Calculated properties

Compound; Symmetry; Case; experiment; Method; Result
CdZnSSe; P3m1; +1% biaxial strain in the (0001) plane, other dimensions held; Cd0.5Zn0.5S0.5Se0.5 (wurtzite, P63mc): band gap 2.43 eV (film, 300 K, optical transmission); HSE06@PBE; computed smallest direct gap 1.945 eV
rock-salt ZnS; Fm-3m; -; ZnS (α, P63mc): density 3.98 g/cm³ (300 K); PBEsol; "density 5.108 g/cm³; mean distance to the nearest neighbour 2.511 Å; lattice constant a 5.023 Å; mean distance from the S site to its 6 nearest neighbours 2.511 Å"
NbWMo; P3m1; at 2 GPa; -; PBEsol; "density of states within about 0.2 eV of the Fermi level 0.484 states/eV per atom; mean Fermi velocity 8.042 10⁵ m/s"
Ti2PtAl5; P2; -; -; PW91; density of states within about 0.2 eV of the Fermi level 0.566 states/eV per atom
CrTi6C4Al; P-6m2; -; -; PBEsol; "density of states within about 0.4 eV of the Fermi level 0.455 states/eV per atom; spin polarisation near the Fermi level 4.77 %; largest spin moment on one atom 2.530 μB"
TaVO5; P21/m; -2% uniaxial strain along [100]; -; r2SCAN; computed smallest direct gap 1.972 eV
Ti3Ni3Al2; Pm; +2% uniaxial strain along [001], other dimensions held; -; r2SCAN; computed band gap 0.00 eV
PbSiO3; Pm-3m; -; -; vdW-DF2; computed band gap 0.88 eV
ordered Ge0.75Si0.25O2; P2/m; +0.8% uniaxial strain along [001]; -; HSE06@PBE; computed smallest direct gap 3.657 eV
ZrV2N3; P-3m1; -; -; PET-OMAD-S (machine-learned potential); volume 9.5 Å³ per atom
MnGe; P213; -; ordered moment 1.83 μB (B20 cubic, for Mn, 10 K, neutron powder diffraction); rev-vdW-DF2; "density of states within about 0.2 eV of the Fermi level 0.629 states/eV per atom; spin polarisation near the Fermi level 3.63 %; largest spin moment on one atom 2.053 μB"
ErNiSn; Pnma; -; -; PBE; formation energy -0.67 eV per atom
α-Ga2O3; -; +1% biaxial strain in the (0001) plane; unstrained Ga2O3 (α, corundum, R-3c): band gap 5.1 eV; PBE+D3(BJ); computed band gap 2.19 eV
VAlO3; R32; +1.5% biaxial strain in the (0001) plane, other dimensions held; -; AM05; magnetic moment 0.40 μB per atom
PbAl2HfO6; P4/mmm; at 6 GPa; -; PBEsol; hole mass (harmonic mean over directions) 0.449 m_e
KCu2CoF7; C2/c; -; -; PBE+U; magnetic moment 0.00 μB per atom